First-principles data

Bi2FeNiO6 (R3, #146), +1.5% uniaxial strain along [0001] by SevenNet-l3i5 (machine-learned potential) → mean atomic volume 13 Å3/atom
rhombohedral elemental bismuth (R-3m, #166) by PBEsol → mean atomic volume 34 Å3/atom [experiment: volume 34.99 Å³/atom (4 K, diffraction)]
SnSi3O8 (Cmmm) by PET-OMat-S (machine-learned potential) → mean atomic volume 9 Å3/atom
Sn4S5Se3 (R3m, #160), -1.5% uniaxial strain along [1-100] by r2SCAN → mean atomic volume 25 Å3/atom
GaAlP2 (P-4m2, #115) by PET-OMat-S (machine-learned potential) → mean atomic volume 21 Å3/atom
rock-salt zinc monoxide, started as rocksalt by MACE-MPA-0 (machine-learned potential) → mean atomic volume 10 Å3/atom [experiment: ZnO (P63mc): volume 11.90 Å³/atom (293 K, diffraction)]
aluminium nitride, at 10 GPa by PW91 → mean atomic volume 10 Å3/atom [experiment: AlN (P63mc) at ambient pressure: volume 10.43 Å³/atom (diffraction)]
ScInN2 (R-3m) by PET-OMat-S (machine-learned potential) → mean atomic volume 12 Å3/atom
MgZn4O5 (I-4), +2% biaxial strain in the (001) plane by MACE-MPA-0 (machine-learned potential) → mean atomic volume 12 Å3/atom
Si4C3Ge (Amm2, #38) by r2SCAN → mean atomic volume 13 Å3/atom
Ga4Al2N3P3 (Cm, #8), -3% biaxial strain in the (100) plane by PBEsol → mean atomic volume 15 Å3/atom
HgCdSe2 (P3m1, #156) by PBEsol → mean atomic volume 29 Å3/atom
LiSbTe2 (Pmma, #51) by PBEsol → mean atomic volume 27 Å3/atom
rock-salt argentous fluoride (Fm-3m, #225), +1% biaxial strain in the (110) plane by LDA → mean atomic volume 14 Å3/atom [experiment: unstrained AgF (Fm-3m): volume 14.89 Å³/atom (diffraction)]
indium monoantimonide by r2SCAN+rVV10 → mean atomic volume 35 Å3/atom [experiment: volume 33.98 Å³/atom (diffraction)]
gallium(III) antimonide (I4mm, #107), at 1.5 GPa by LDA → mean atomic volume 24 Å3/atom
silver chromium dioxide (C2/m, #12), -1.5% biaxial strain in the (010) plane by PBEsol → mean atomic volume 11 Å3/atom [experiment: unstrained AgCrO2 (R-3m): volume 11.90 Å³/atom (diffraction)]
MoReS6 (P4/m, #83), at 6 GPa by SevenNet-l3i5 (machine-learned potential) → mean atomic volume 20 Å3/atom
Y2Ni3SbCl (R3m) by PBE → mean atomic volume 19 Å3/atom
Co2NiAg (P3m1, #156) by PBEsol → mean atomic volume 12 Å3/atom
Hf2ZrTiSi4 (Pm), +3% biaxial strain in the (001) plane by PET-MAD-S 1.6 (machine-learned potential) → mean atomic volume 17 Å3/atom
La8O8STe3 (P4/mmm) by MACE-MPA-0 (machine-learned potential) → mean atomic volume 22 Å3/atom
AuSn8Sb (C222), -1.5% biaxial strain in the (001) plane by PBEsol → mean atomic volume 27 Å3/atom
InGaAlSb3 (P3m1, #156), +1.5% uniaxial strain along [1-100] by PW91 → mean atomic volume 33 Å3/atom
AgPAsI (Pmm2, #25) by PET-OMAD-S (machine-learned potential) (remark: doubtful: it relaxed to a cell whose proportions differ from the given one's by over 8%) → mean atomic volume 23 Å3/atom
Ba3BPO3 (P63/mmc), -1% biaxial strain in the (0001) plane by PET-MAD-S 1.6+D3(BJ) (machine-learned potential) → mean atomic volume 22 Å3/atom [experiment: unstrained Ba3BPO3 (P63/mmc): volume 22.13 Å³/atom (diffraction)]
HfWO5 (I4mm) by PBEsol → mean atomic volume 19 Å3/atom
Cu2ScAlO4 (C2/m) by PET-OMat-S+D3(BJ) (machine-learned potential) → mean atomic volume 11 Å3/atom
Sn2OH2 (C2/m, #12) by rev-vdW-DF2 → mean atomic volume 17 Å3/atom
Eu3GaO (Pm-3m, #221) by PBE → mean atomic volume 24 Å3/atom
copper aluminium ditelluride (P3m1, #156), at 6 GPa by r2SCAN+D3(BJ) → mean atomic volume 25 Å3/atom
Si5C4Ge (I-4m2, #119), +1.5% uniaxial strain along [001] by PBEsol → mean atomic volume 12 Å3/atom